## TiVO₄ in No. 65, uniaxial [001] strain of +0.5%
DFT-PBEsol results
lattice constant a: 6.430 Å
lattice constant b: 6.491 Å
lattice constant c: 2.889 Å
density: 4.484 g/cm³
mean distance to the nearest neighbour: 1.922 Å
shortest distance from V to its first shell of neighbours: 1.913 Å

## CoPdPt₂Ge₂Si₂ in No. 107, (001) biaxial strain, ε = +1%
DFT-PBEsol results
lattice constant a: 4.824 Å
lattice constant c: 9.838 Å
density: 10.98 g/cm³
mean distance to the nearest neighbour: 2.402 Å
shortest distance from Co to its first shell of neighbours: 2.281 Å
longest distance from Co to its first shell of neighbours: 2.532 Å

## PbCdTe2 in R-3m, +1% biaxial strain in the (0001) plane
DFT-PBE results
lattice constant a: 4.525 Å
lattice constant c: 21.64 Å
density: 7.462 g/cm³
mean distance to the nearest neighbour: 3.133 Å
shortest distance from Pb to its first shell of neighbours: 3.266 Å
longest distance from Pb to its first shell of neighbours: 3.266 Å

## Ba₂ZrSnO₆ in No. 123, (001) biaxial strain, ε = +1.2%
DFT-PBEsol results
lattice constant a: 4.216 Å
lattice constant c: 8.208 Å
density: 6.610 g/cm³
mean distance to the nearest neighbour: 2.245 Å
shortest distance from Sn to its first shell of neighbours: 2.033 Å
longest distance from Sn to its first shell of neighbours: 2.108 Å

## Os in No. 194, 7.5 GPa
DFT-r2SCAN results
lattice constant a: 2.724 Å
lattice constant c: 4.300 Å
density: 22.86 g/cm³
mean distance to the nearest neighbour: 2.664 Å
shortest distance from Os to its first shell of neighbours: 2.664 Å
longest distance from Os to its first shell of neighbours: 2.724 Å
experimental value: Os (P63/mmc) at ambient pressure: density 22570 kg/m³ (at STP); Os (hcp (A3), P63/mmc) at ambient pressure: a = 2.72, c = 4.314 Å

## TaGeSi in No. 153
DFT-PBEsol results
lattice constant a: 4.853 Å
lattice constant c: 6.645 Å
density: 10.35 g/cm³
mean distance to the nearest neighbour: 2.609 Å
shortest distance from Ta to its first shell of neighbours: 2.629 Å
longest distance from Ta to its first shell of neighbours: 2.858 Å

## ordered InTe₀.₅Se₀.₅, sheet
DFT-PBE results
lattice constant a: 4.238 Å
mean distance to the nearest neighbour: 2.779 Å
height between the outermost atoms: 5.472 Å

## ordered GaTe₀.₅S₀.₅ in No. 123, 2 GPa
DFT-PBEsol results
lattice constant a: 3.882 Å
lattice constant c: 5.479 Å
density: 6.014 g/cm³
mean distance to the nearest neighbour: 2.740 Å
shortest distance from Ga to its first shell of neighbours: 2.740 Å
longest distance from Ga to its first shell of neighbours: 2.745 Å

## Ru₂CuAl in No. 31
DFT-PBEsol results
lattice constant a: 4.324 Å
lattice constant b: 4.553 Å
lattice constant c: 5.294 Å
density: 9.326 g/cm³
mean distance to the nearest neighbour: 2.583 Å
shortest distance from Cu to its first shell of neighbours: 2.578 Å

## beta′-AgZn in Pm-3m
DFT-r2SCAN results
lattice constant a: 3.145 Å
density: 9.252 g/cm³
mean distance to the nearest neighbour: 2.723 Å
shortest distance from Ag to its first shell of neighbours: 2.723 Å
longest distance from Ag to its first shell of neighbours: 2.723 Å
experimental value: a = 3.156 Å (CsCl type)

## InGa₂As₃ in No. 44
DFT (LDA) results
lattice constant a: 4.063 Å
lattice constant b: 12.19 Å
lattice constant c: 5.757 Å
density: 5.579 g/cm³
mean distance to the nearest neighbour: 2.455 Å

## In₅AlAs₆ in No. 8, uniaxial [100] strain of +3%
DFT-r2SCAN results
lattice constant a: 22.37 Å
lattice constant b: 4.262 Å
lattice constant c: 7.344 Å
density: 5.217 g/cm³
mean distance to the nearest neighbour: 2.592 Å
shortest distance from In to its first shell of neighbours: 2.619 Å

## Ba₃Ni₂O₅F₂ in No. 139
PBE+U results
lattice constant a: 3.942 Å
lattice constant c: 23.25 Å

## L12 AuCu3 in Pm-3m
DFT-PBE results
lattice constant a: 3.795 Å
density: 11.77 g/cm³
mean distance to the nearest neighbour: 2.684 Å
experimental value: a = 3.754 Å (ordered, chemically ordered, synchrotron powder XRD)

## Sr₂BiNbO₆ in No. 87
DFT-r2SCAN results
lattice constant a: 5.875 Å
lattice constant c: 8.585 Å
density: 6.423 g/cm³
mean distance to the nearest neighbour: 2.146 Å

## Sr₂CuO₂Br₂ in No. 139, uniaxial [001] strain of +2.25%
r2SCAN+D3(BJ) results
lattice constant a: 3.962 Å
lattice constant c: 17.64 Å
density: 5.162 g/cm³
mean distance to the nearest neighbour: 2.479 Å
shortest distance from Br to its first shell of neighbours: 3.105 Å
longest distance from Br to its first shell of neighbours: 3.142 Å
experimental value: unstrained Sr2CuO2Br2 (I4/mmm): a = 3.991, c = 17.136 Å (single crystal, single-crystal X-ray diffraction)

## Ta₃VS₁₀ in No. 25
DFT-PBE results
lattice constant a: 4.618 Å
lattice constant b: 8.857 Å
lattice constant c: 7.566 Å
density: 4.906 g/cm³
mean distance to the nearest neighbour: 2.318 Å
shortest distance from Ta to its first shell of neighbours: 2.244 Å

## K₂WAgBr₆ in No. 225, 1 GPa
DFT-PBEsol results
lattice constant a: 10.47 Å
density: 4.909 g/cm³
mean distance to the nearest neighbour: 2.782 Å
shortest distance from K to its first shell of neighbours: 3.704 Å
longest distance from K to its first shell of neighbours: 3.704 Å
change in volume: -2.743 %

## Mg2STe in P3m1, at 1.5 GPa
DFT-PBE results
lattice constant a: 4.268 Å
lattice constant c: 6.936 Å
density: 3.161 g/cm³
mean distance to the nearest neighbour: 2.528 Å
mean distance from the Mg site to its 4 nearest neighbours: 2.619 Å

## W₃GeSi₅ in No. 8
DFT-r2SCAN results
lattice constant a: 12.06 Å
lattice constant b: 4.571 Å
lattice constant c: 4.547 Å
density: 10.30 g/cm³
mean distance to the nearest neighbour: 2.592 Å
β of the conventional cell: 100.5 °

## orthorhombic tridymite (SiO₂) in No. 20
DFT-PBEsol results
lattice constant a: 5.001 Å
lattice constant b: 8.877 Å
lattice constant c: 8.316 Å
density: 2.162 g/cm³
mean distance to the nearest neighbour: 1.615 Å
experimental value: a = 5.034, b = 8.755, c = 8.212 Å (diffraction, on the paper's own axes), density 2.26 g/cm³ (α-tridymite, natural mineral)

## ordered Ge₀.₂Si₀.₈ in No. 12, uniaxial [010] strain of +1%
DFT-PBE results
lattice constant a: 12.92 Å
lattice constant b: 3.947 Å
lattice constant c: 9.537 Å
density: 2.907 g/cm³
mean distance to the nearest neighbour: 2.378 Å
shortest distance from Si to its first shell of neighbours: 2.367 Å

## AgCrSeTe in No. 160, (0001) biaxial strain, ε = +1.5%
DFT-PBEsol results
lattice constant a: 4.368 Å
lattice constant c: 19.14 Å
density: 5.774 g/cm³
mean distance to the nearest neighbour: 2.457 Å
shortest distance from Te to its first shell of neighbours: 2.644 Å
longest distance from Te to its first shell of neighbours: 2.798 Å

## InAgO in No. 111
DFT-PBEsol results
lattice constant a: 5.163 Å
lattice constant c: 8.858 Å
density: 6.716 g/cm³
mean distance to the nearest neighbour: 2.124 Å